Calculated properties

compound, space group, system, measured, functional, remark, ionization energy [eV]
brookite TiO2, Pbca, "(010) surface, 4.6 Å film", TiO2 (phase not stated): ionisation energy 7.3 eV, DFT-PBE, -, 8.2
Hf2 S6 Zr1, "C2/m, no. 12", "two-dimensional (2D) nanosheet, 2-layer-thick film", -, DFT-PBE, -, 6.4
ordered InSe0.5S0.5, "P-3m1, no. 164", "two-dimensional (2D) nanosheet, 2-layer-thick film", -, PBE0, -, 6.8
C2 Si1 Ti1 (11-20), "P3m1, no. 156", 4.9 Å slab, -, DFT-r2SCAN, -, 4.4
antiferrodistortive STO (100), -, 8.3 Å slab, "SrTiO3 (cubic perovskite, Pm-3m): ionisation energy 7.5 eV ((001) face, photoelectron spectroscopy)", r2SCAN+D3(BJ)-ATM, -, 6.4
Br1 K1 O3 (11-20), "R3m, no. 160", 5.9 Å slab, -, HSEsol, -, 7.8
Bi1 S1 Sb3 Te5, "Cm, no. 8", "two-dimensional (2D) nanosheet, 1-layer-thick film", -, PBE+D3(BJ), doubtful, 4.5
beta-GaS, P63/mmc, "sheet, 1 layer", GaS (P63/mmc): ionisation energy 6.5 eV, r2SCAN+D3(BJ), -, 6.5
ordered Mg0.2Hg0.8Te (100), "I-4m2, no. 119", 9.2 Å slab, -, DFT-PBEsol, -, 5.1
Ag2 Ge1 S3 (010), "Cmc21, no. 36", 10.4 Å slab, -, DFT-PBE, -, 5.6
LiAlO2, P41212, "(001) surface, 7.8 Å film", -, WC, -, 6.3
Mg2 S3 Sn1 (10-10), "P-3m1, no. 164", 13.1 Å slab, -, r2SCAN+D3(BJ), -, 4.2